First-principles data

PBE+U gives Eu2CoC4 (space group Ibam) a net magnetization of 1.98 Bohr magnetons per atom.

DFT-r2SCAN gives MnWO5 (space group P4/n, #85) a net magnetization of 0.43 Bohr magnetons per atom.

DFT-r2SCAN gives HfVPtSe6 (space group P3m1) a net magnetization of 0.14 Bohr magnetons per atom.

DFT-PBE gives Pt5Ni3 (space group Cmm2, #35) (under biaxial strain of +1% in the (100) plane) a net magnetization of 0.50 Bohr magnetons per atom.

DFT-PBE predicts that Co2PtAl (space group Pmmm, #47) (under biaxial strain of +0.8% in the (100) plane) has a net magnetization of 0.65 Bohr magnetons per atom.

RPBE gives FeIr3Sn4 (space group R3, #146) (under biaxial strain of +0.8% in the (0001) plane) (remark: not the ground state) a net magnetization of 0.20 Bohr magnetons per atom.

revPBE predicts that an ultrathin sheet of chromium(III) oxide chloride (+0.8% in-plane biaxial strain) has a net magnetization of 1.00 Bohr magnetons per atom.

r2SCAN+rVV10 gives ordered VW0.5Mo0.5S4 (space group P-6m2, #187) a net magnetization of 0.16 Bohr magnetons per atom.

PBE+U predicts that Fe2Co2Al2O9 (space group Pbam, #55) has a net magnetization of 0.00 Bohr magnetons per atom.

DFT-r2SCAN predicts that L10 FePd (space group P4/mmm) (at 2.5 GPa) has a net magnetization of 1.74 Bohr magnetons per atom. Measurements on FePd (alloy, Fm-3m) at ambient pressure find a saturation moment per atom of 1.685 μB (magnetic induction).

DFT (LDA) gives ordered CoNiSi0.5Ge0.5 (space group P3m1, #156) a net magnetization of 0.00 Bohr magnetons per atom.

PW91 gives Heusler MnCo2Si (space group Fm-3m, #225) a net magnetization of 1.25 Bohr magnetons per atom. As measured, it has a saturation moment per atom of 1.268 μB (L2_1 full Heusler, 4 K, neutron diffraction).

DFT-PBE gives MnPbBi (space group Fddd, #70) a net magnetization of 1.10 Bohr magnetons per atom.

DFT-PBE gives KBa3Ru2O9 (space group P6_3/mmc, #194) a net magnetization of 0.33 Bohr magnetons per atom.

DFT-PBEsol predicts that TaNbCo4 (space group P-6m2) (-2.4% biaxial strain in the (0001) plane) (remark: doubtful) has a net magnetization of 0.02 Bohr magnetons per atom.

PBE+U gives LiFe11O17 (space group Cm, #8) a net magnetization of 0.52 Bohr magnetons per atom.

PW91 gives CoFe2 (space group Cmmm) (on the lattice of CoAl2) a net magnetization of 2.38 Bohr magnetons per atom.

DFT-PBEsol predicts that ordered Sr0.5Ca0.5RuO3 (space group Imm2, #44) (under uniaxial strain of +1.5% in the [100] direction) has a net magnetization of 0.36 Bohr magnetons per atom.

PW91 gives Fe2PtNi9 (space group P4/mmm, #123) (under biaxial strain of +4.5% in the (100) plane) a net magnetization of 0.94 Bohr magnetons per atom.

DFT-PBEsol predicts that GdScIr4 (space group F-43m, #216) has a net magnetization of 1.17 Bohr magnetons per atom.

PBE+U predicts that Mn6PtGe2O9 (space group Fm-3m, #225) has a net magnetization of 0.00 Bohr magnetons per atom.

AM05 predicts that LiPbTiH6 (space group I-4m2, #119) has a net magnetization of 0.05 Bohr magnetons per atom.

DFT-PBEsol gives LaScNiO4 (space group I4mm, #107) (P = 4 GPa) a net magnetization of 0.06 Bohr magnetons per atom.

LAK gives Fe2CoPtNi4 (space group Pmmm, #47) (under +1.5% shear between [100] and [010]) a net magnetization of 1.42 Bohr magnetons per atom.